With GGA-PBE, we obtain for Ru$_{5}$CoUTh (#123) a net magnetic moment μ of 0.00 μB per atom.
With r²SCAN, we obtain for spinel Ga$_{2}$CdO$_{4}$ (#227) a calculated E$_{gap}$ of 2.35 eV. In the lab, it shows a band gap of 3.5 eV (powder, diffuse reflectance).
Calculations on IrSc$_{2}$Y (#62) with r²SCAN yield a net magnetic moment μ of 0.07 μB per atom.
Calculations on VInO$_{3}$ (#59) with r²SCAN yield an atomic volume of 18.0 Å³/atom.
Calculations on Cu$_{4}$MgHo (#216) with r²SCAN yield a calculated density of 8.11 g cm⁻³, a decomposition energy ΔE$_{d}$ (compound minus competing phases) of -43 meV per atom and a density of states at the Fermi energy of 0.40 per eV per atom.
With GGA-PBE, we obtain for Rh$_{4}$YLiB$_{4}$ (#22) a net magnetic moment μ of 0.00 μB per atom.
Calculations on NbI$_{5}$ (#194) with optB86b-vdW yield a net magnetic moment μ of 0.00 μB per atom.
With r²SCAN, we obtain for Ce2Co15Al2 (R-3m) a calculated density of 8.19 g cm⁻³, a decomposition energy ΔE$_{d}$ (compound minus competing phases) of 44 meV per atom, a crystal binding energy relative to isolated atoms of 4.64 eV per atom and a density of states at the Fermi energy of 0.74 per eV per atom.
Calculations on MgCs$_{4}$P$_{2}$ (#166) with r²SCAN+rVV10 yield a net magnetic moment μ of 0.00 μB per atom.
Calculations on Ag2ZrIn (Fm-3m) with r²SCAN yield a net magnetic moment μ of 0.00 μB per atom.
With r²SCAN, we obtain for BaK$_{4}$O$_{3}$ (#8) a net magnetic moment μ of 0.00 μB per atom.
With r²SCAN, we obtain for Zr$_{3}$Yb$_{2}$O$_{8}$ (#12) a compression modulus of 132 GPa.
With r²SCAN+rVV10, we obtain for MnVCsAs$_{2}$ (#66) a maximum on-site magnetic moment of 3.90 μ_B, a J$_{s}$ of 0.00 T and an energetic preference for ferromagnetism over the lowest-lying alternative ordering of -88 meV per magnetic atom.
With r²SCAN, we obtain for Ta$_{2}$Hf$_{3}$Si$_{3}$B (#193) an atomic volume of 15.7 Å³/atom.
Calculations on Co$_{2}$Fe$_{2}$N (#123) with GGA-PBE yield a net magnetic moment μ of 1.57 μB per atom.
With GGA-PBE, we obtain for LaLiSb$_{2}$ (#129) a calculated density of 6.03 g cm⁻³, a decomposition energy ΔE$_{d}$ (compound minus competing phases) of -30 meV per atom, a crystal binding energy relative to isolated atoms of 3.72 eV per atom and a density of states at the Fermi energy of 0.32 per eV per atom.
Calculations on Na2AlBO4 (Pc) with a learned potential, on a structure that the potential relaxed and DFT didn't yield a volume after relaxation with a machine-learning interatomic potential instead of DFT of 10.31 Å³/atom, a ΔE$_{f}$ with both energy and relaxation from an ML potential instead of DFT of -2.699 eV per atom and an energy relative to competing phases from a machine-learning potential, on a geometry optimized with the potential but not with DFT of 48 meV per atom.
With r²SCAN, we obtain for WNaK$_{2}$F$_{6}$ (#225) an atomic volume of 15.3 Å³/atom.
With r²SCAN+rVV10, we obtain for LiO$_{3}$ (#44) a G of 29 GPa and an elastic modulus of 73 GPa.
With r²SCAN+U+rVV10, we obtain for FeF$_{2}$ (#12) an energetic preference for ferromagnetism over the lowest-lying alternative ordering of -22 meV per magnetic atom.
Calculations on LaP (P63/mmc) with GGA-PBE yield a formation energy from the elements of -1.50 eV per atom. Experiment gives LaP (NaCl type, Fm-3m) a formation enthalpy of -72.2 kcal/mol.
With r²SCAN, we obtain for PuNi3-type GdFe3 (R-3m) a formation energy from the elements of -0.01 eV per atom. In the lab, it shows a formation enthalpy of -37.2 kJ/mol (at 298 K, by solution calorimetry).
Calculations on Fe$_{2}$CuLiS$_{4}$ (#2) with r²SCAN yield a formation energy from the elements of -0.69 eV per atom.
Calculations on MnMg$_{3}$O$_{4}$ (#221) (double counting: following, kelvin: 600) with PBEsol+DMFT at 600 K, paramagnetic yield a paramagnetic DFT+DMFT gap of 3.3 eV, a largest dynamically screened local magnetic moment along a single axis in the paramagnetic phase (DMFT) of 4.8 μ_B and a largest instantaneous local magnetic moment along one axis from DMFT of 4.82 μ_B.
With r²SCAN, we obtain for CaCrO3 (Pnma) a J$_{s}$ of 0.00 T and an energetic preference for ferromagnetism over the lowest-lying alternative ordering of -25 meV per magnetic atom.
Calculations on MnCd$_{2}$K$_{2}$S$_{4}$ (#15) with r²SCAN yield a maximum on-site magnetic moment of 4.02 μ_B, a J$_{s}$ of 0.00 T and an energetic preference for ferromagnetism over the lowest-lying alternative ordering of -214.1 meV per magnetic atom.
With r²SCAN, we obtain for a (210) slab of Mn$_{3}$SbN (#115) an E$_{surf}$ of 0.96 J/m^2.
Calculations on AgCO$_{3}$ (#31) with rev-vdW-DF2 yield a calculated density of 3.84 g cm⁻³, a decomposition energy ΔE$_{d}$ (compound minus competing phases) of 66 meV per atom and a density of states at the Fermi energy of 0.42 per eV per atom.
Calculations on CoLiF$_{4}$ (#4) with r²SCAN yield an atomic volume of 10.5 Å³/atom. Experiment gives CoLiF4 (P21/c) a volume of 10.65 Å³/atom (diffraction).
Calculations on Mg2SnF6 (P-31m) with r²SCAN yield a calculated density of 3.83 g cm⁻³, a decomposition energy ΔE$_{d}$ (compound minus competing phases) of 64 meV per atom and a crystal binding energy relative to isolated atoms of 4.62 eV per atom.
Calculations on AgFeO2 (I-4m2) with r²SCAN+U yield a calculated density of 5.33 g cm⁻³. Experiment gives AgFeO2 (delafossite, R-3m) a density of 6.39 g/cm³ (single crystal, Berman balance in toluene).
Calculations on Co$_{2}$Fe$_{3}$Lu (#191) with r²SCAN yield an atomic volume of 14.0 Å³/atom.